LaNi2C4 [I41/amd, #141]
functional: DFT-HSE06
calculated band gap: 0.0 eV

ordered Hf0.75Ti0.25Fe2 [R3m, #160]
functional: DFT-r2SCAN
remark: doubtful
magnetic moment: 1.2 μB per atom

Cu2HgGeSeTe3 [Cm, #8]
functional: vdW-DF3-opt1
density of states within about 0.2 eV of the Fermi level: 0.085 states/eV per atom

In3PtAu2 [P4/mmm, #123], lattice fixed to that of Mg3PtAu2
functional: DFT-PBEsol
density of states within about 0.2 eV of the Fermi level: 0.264 states/eV per atom

NiPt [Amm2, #38]
functional: PET-OMat-S (machine-learned potential)
formation energy: 0.0 eV per atom
expt.: NiPt (P4/mmm): formation enthalpy = -19 kJ/mol (298 K, calorimetry)

Li3TeS3F [R3m, #160]
functional: SevenNet-l3i5 (machine-learned potential)
volume: 22 Å³ per atom

Fe2NiPt [P4/mmm, #123]
functional: SevenNet-0 (machine-learned potential)
lowest optical phonon at the zone centre (negative if imaginary): 60.55 cm⁻¹

rock salt YAs, lattice fixed to that of NpAs
functional: DFT-HSE06
remark: without LO-TO splitting
highest zone-center phonon: 175 cm⁻¹